Calculated properties

ordered AlP0.5As0.5 in P3m1, #156 / LDA / lattice constant a: 3.911 Å / lattice constant c: 19.15 Å / density: 3.139 g/cm³ / mean distance to the nearest neighbour: 2.378 Å / shortest distance from As to its first shell of neighbours: 2.412 Å / longest distance from As to its first shell of neighbours: 2.434 Å
SnO, nanosheet, +0.8% uniaxial strain in its plane, at right angles to a shortest lattice vector / RPBE / electron affinity: 2.30 eV
MoSnO4F2 in Pmmm, #47, at 4 GPa / PBE / calculated band gap: 0.00 eV
TaFeBa2O6 in P4/mmm, #123 / PET-OMat-S (machine-learned potential) / elastic constant C44: 96.51 GPa
NbTaO5 in P2/m, #10 / LDA / electron effective mass: 1.37 electron masses
Pt3S2Se4 in C2/m, #12, -2.4% biaxial strain in the (001) plane / PBE+D3(BJ) / energy relative to the unstrained cell: 13.61 meV/atom / mean in-plane stress, positive in tension: -4.740 GPa
Mn6DyGe4Si2 in P6/mmm, #191 / PBE / lattice constant a: 5.131 Å / lattice constant c: 8.046 Å
MnP-type WP in Pnma, +1% uniaxial strain along [100], other dimensions held / PBE / density of states within about 0.2 eV of the Fermi level: 0.433 states/eV per atom / energy relative to the unstrained cell: 1.500 meV/atom / uniaxial stress, positive in tension: 3.170 GPa
VTaS5 in I4mm, #107 / PBEsol / formation energy: -0.42 eV per atom
CaHgAs in P63/mmc / SevenNet-0 (machine-learned potential) / volume: 24.6 Å³ per atom
LaYO3 in P3m1, -1.2% uniaxial strain along [1-100] / PBE / static dielectric constant: 24.3; vs experiment: LaYO3 (Pnma): static permittivity = 29 (film, La2O3 and Y2O3 combined 1:1)
SnGe3Te4 in Cm / BLYP / calculated band gap: 0.30 eV
Mn2NiGaN in P4/mmm / PBE / magnetic moment: 0.65 μB per atom
orthorhombic CuSe, +2.25% uniaxial strain along [001] / PBE+D3(BJ) / density of states within about 0.4 eV of the Fermi level: 0.342 states/eV per atom
VCl2 in C2/m / LDA / shear modulus (Hill average): 19.01 GPa / Young's modulus (Hill average): 48.32 GPa / largest spin moment on one atom: 2.740 μB / Poisson's ratio (Hill average): 0.271
BiScTi2O6 in R3, #146 / SevenNet-0 (machine-learned potential) (remark: doubtful: it relaxed to a cell whose proportions differ from the given one's by over 8%) / volume: 12.1 Å³ per atom
NiCo5Fe6 in Cmmm, #65, +1% biaxial strain in the (001) plane / LDA / magnetic moment: 2.11 μB per atom
B4N3Sb in Cm / PBE / volume: 11.1 Å³ per atom
ZrSnSe4, sheet, -1.2% biaxial strain in its plane / PW91 / density of states within about 0.2 eV of the Fermi level: 0.194 states/eV per atom
ordered HgSe0.5Te0.5 in Amm2, #38, on the lattice of Cd2SeTe / PBEsol / density of states within about 0.2 eV of the Fermi level: 0.368 states/eV per atom / mean Fermi velocity: 6.015 10⁵ m/s
ordered Y3Sc0.5Ga0.5N4 in C2/m, #12 / SevenNet-l3i5 (machine-learned potential) (remark: without LO-TO splitting) / highest zone-center phonon: 578 cm⁻¹
NbTa2C3 in Immm, #71, +5.4% shear strain between [100] and [010] / PET-OMat-S (machine-learned potential) / energy relative to the unstrained cell: 14.30 meV/atom / shear stress: 7.844 GPa
FeNi2O4 in Fd-3m / PBE+U / magnetic moment: 0.29 μB per atom
NiCoVSi3 in R3m, #160, +2.4% uniaxial strain along [0001] / LDA / density of states within about 0.4 eV of the Fermi level: 0.549 states/eV per atom
L12-ordered PtFe3, at 6 GPa / MEAM (force field) / volume: 12.3 Å³ per atom; vs experiment: PtFe3 (Pm-3m) at ambient pressure: volume = 12.97 Å³/atom (diffraction)
ordered Sc0.25In0.5Al0.25N in Cm, #8 / PBE (remark: doubtful) / hole mass (harmonic mean over directions): 1.227 m_e
Sn2Ag3Ta3 in P4mm, #99, on the lattice of Zr3Ag3Sn2 / LDA / mean distance to the nearest neighbour: 2.889 Å / mean distance from the Ta site to its 12 nearest neighbours: 3.009 Å
In9Co2K in P6/mmm, #191, -1.5% biaxial strain in the (10-10) plane / MACE-MPA-0 (machine-learned potential) / energy relative to the unstrained cell: 2.247 meV/atom / mean in-plane stress, positive in tension: -1.002 GPa
Sc4BaSi3 in P4/mmm, #123 / SevenNet-l3i5 (machine-learned potential) / elastic constant C44: 28.10 GPa / Poisson's ratio (Hill average): 0.317 / longitudinal speed of sound in a polycrystal: 5.376 km/s / transverse speed of sound in a polycrystal: 2.784 km/s / elastic Debye temperature: 320.7 K
cubic perovskite NbCaO3 / MACE-MPA-0 (machine-learned potential) / shear modulus (Hill average): 65.92 GPa / Young's modulus (Hill average): 177.4 GPa / elastic constant C11: 376.2 GPa / elastic constant C12: 99.12 GPa / elastic constant C44: 38.05 GPa / Poisson's ratio (Hill average): 0.346
AgAu2In in F-43m / PBEsol / density: 14.32 g/cm³ / mean distance to the nearest neighbour: 2.853 Å / lattice constant a: 6.589 Å / mean distance from the Au site to its 8 nearest neighbours: 2.853 Å
ordered W0.375Mo0.625N in Pmm2, #25, Pmm2 order with 56% unlike pairs / LDA / transverse speed of sound in a polycrystal: 4.420 km/s / elastic Debye temperature: 685.5 K